Computed values

Sr2Mg5Ga3 (#38) by r2SCAN -> average distance between Mg and its 4 nearest neighbours 2.870 Å
chalcopyrite AgInTe2, (100) plane strained biaxially by -1.6% by MACE-MPA-0 (machine-learned potential) -> volume per atom 34.8 Å³ per atom [experiment: unstrained AgInTe2 (I-42d): volume 33.02 Å³/atom (diffraction)]
Ta2Nb2Pt (Cm) by PBEsol -> average DOS within approximately ±0.4 eV of the Fermi level 0.847 states/eV per atom, isotropic shear modulus μ (Hill approximation) 77.33 GPa, Young's modulus E in the Hill approximation 207.4 GPa, maximum zone-centre vibrational frequency of the computational cell 220.2 1/cm, excess enthalpy over a mechanical mixture of C2/m Nb4Pt and C2/m Ta4Pt -0.408 meV/atom, Poisson's ratio (Voigt–Reuss–Hill average) 0.341
La3AuGa2 (#123) by PET-OMat-S (machine-learned potential) -> volume per atom 26.9 Å³ per atom